Computed values

## MgPt4P [P4/mmm]
DFT-r2SCAN results
volume: 16.6 Å³ per atom

## tetragonal LiReAl2 [P4/mmm]
DFT-r2SCAN results
volume: 14.4 Å³ per atom

## orthorhombic Y3HfZn10 [Immm]
DFT-r2SCAN results
volume: 18.2 Å³ per atom

## monoclinic Ni11O12 [C2]
r²SCAN+U results
volume: 9.3 Å³ per atom

## orthorhombic Al2SbAs [Pmn21]
r²SCAN+rVV10 results
volume: 25.8 Å³ per atom

## β-CdP2 [P43212]
DFT-r2SCAN results
volume: 23.4 Å³ per atom
measured: volume = 23.04 Å³/atom (diffraction)

## rhombohedral Hf6C5Bi2 [R-3m], no spin
DFT-r2SCAN results
volume: 16.3 Å³ per atom

## rock salt HfN [Fm-3m]
DFT-r2SCAN results
volume: 11.6 Å³ per atom
measured: volume = 11.53 Å³/atom (diffraction)